First-principles data

Sb2S2Te (R-3m) (+1.5% biaxial strain in the (0001) plane, other dimensions held) was studied in optB86b-vdW, where its strain-induced change in total energy equals 3.948 meV atom⁻¹ and its half-trace of the in-plane stress tensor (compression negative) equals 1.569 GPa.

tetragonal ordered Sn0.125Si0.875 (P-4m2) (biaxial ε∥ = -1.2%, (001) plane) was studied in PET-MAD-S 1.6 (machine-learned potential), where its strain-induced change in total energy equals 2.674 meV atom⁻¹ and its half-trace of the in-plane stress tensor (compression negative) equals -1.664 GPa.

VW3 (I4/mmm) was studied in PBEsol+DMFT, where its largest screened d-shell local moment in the paramagnetic phase equals 0.000 Bohr magnetons, its maximum instantaneous local moment of a d shell equals 1.786 Bohr magnetons and its QP mass enhancement equals 1.063.

Within AM05, trigonal KLiPdCl6 (P312) (remark: doubtful: it includes the strain energy of another functional's geometry) is found to have an enthalpy of formation of -1.03 eV per atom.

Experimentally, PbHfO3 (Pbam) has a volume of 14.10 Å³/atom (100 K, diffraction). PbHfO3 (R-3) was studied in DFT-HSE06 (remark: doubtful: it relaxed to a cell whose proportions differ from the given one's by over 8%), where its atomic volume equals 19.6 Å^3/atom.

monoclinic AlNbO4 (C2/m) was studied in SOGGA, where its theoretical direct gap Eg,dir equals 3.840 eV.

orthorhombic BaAg2As4 (Fddd) was studied in MS1 (remark: doubtful: so small a gap may close between the k-points), where its theoretical E_gap equals 0.07 eV.

Within PET-MAD-S 1.6 (machine-learned potential), monoclinic Pb5SnS6 (C2/m) is found to have a max. Γ phonon freq. (computed cell) of 236.8 cm⁻¹.

Within DFT (LDA), hexagonal LaCaSi4 (P6/mmm) is found to have a DOS within ~0.2 eV of EF of 0.488 states/eV per atom.

BaPd2Sn2 (C2/m) (+2.4% uniaxial strain along [100]) was studied in DFT-r2SCAN, where its atomic volume equals 25.6 Å^3/atom.

ScCu5 (F-43m) was studied in DFT-HSE06, where its bulk modulus equals 113 GPa.

BaSrCaB2O6 (Cm) was studied in DFT-r2SCAN, where its atomic volume equals 13.2 Å^3/atom.